{"formula": "GdRh2Si2", "sg": "I4/mmm", "xc": "r²SCAN+D4", "heat of formation [eV atom⁻¹]": -1.2}
{"formula": "thallium sulfide (Tl₂S)", "sg": "#146", "xc": "r2SCAN", "heat of formation [eV atom⁻¹]": -0.4, "observed": "Tl2S (R-3): formation enthalpy = -97.1 kJ/mol, or -0.335 eV/atom (298 K)"}
{"formula": "potassium niobium oxide (KNbO₃)", "sg": "#221", "xc": "PBE+D3", "heat of formation [eV atom⁻¹]": -2.6, "observed": "KNbO3 (orthorhombic perovskite, Amm2): formation enthalpy = -1336 kJ/mol, or -2.769 eV/atom (powder, 298 K, oxide melt solution calorimetry with thermochemical cycle)"}
{"formula": "alpha-NaVO₃", "sg": "#15", "xc": "BLYP", "heat of formation [eV atom⁻¹]": -2.5, "observed": "formation enthalpy = -1145 kJ/mol (monoclinic, 298 K)"}
{"formula": "bismuth iron molybdenum oxide (Bi₃FeMo₂O₁₂)", "sg": "#15", "xc": "HSEsol", "heat of formation [eV atom⁻¹]": -1.7}
{"formula": "LuSi", "sg": "Cmcm", "xc": "LAK", "heat of formation [eV atom⁻¹]": -0.7}
{"formula": "YAg2", "sg": "I4/mmm", "xc": "vdW-DF2", "heat of formation [eV atom⁻¹]": -0.4, "observed": "formation enthalpy = -79.8 kJ/mol (high-temperature direct synthesis calorimetry)"}
{"formula": "CdFe₂O₄ spinel ferrite", "xc": "r2SCAN", "heat of formation [eV atom⁻¹]": -1.5, "observed": "formation enthalpy = -1065 kJ/mol, or -1.5769 eV/atom (298 K)"}
{"formula": "InSb-I", "xc": "BEEF-vdW, with its ensemble's spread", "heat of formation [eV atom⁻¹]": -0.1, "observed": "formation enthalpy = -30.5 kJ/mol (zincblende, 300 K)"}
{"formula": "V5Ge3", "sg": "I4/mcm", "xc": "RPBE", "heat of formation [eV atom⁻¹]": -0.3, "observed": "formation enthalpy = -331.8 kJ/mol, or -0.4299 eV/atom (tetragonal, 298 K)"}
{"formula": "Ni3S2", "sg": "R32", "xc": "r²SCAN0", "heat of formation [eV atom⁻¹]": -0.6, "observed": "formation enthalpy = -0.412 eV/atom (298 K, H2-H2S equilibrium)"}
{"formula": "zinc-blende HgSe", "xc": "HSE06, corrected for spin-orbit coupling", "heat of formation [eV atom⁻¹]": -0.3, "observed": "formation enthalpy = -58.6 kJ/mol (sphalerite)"}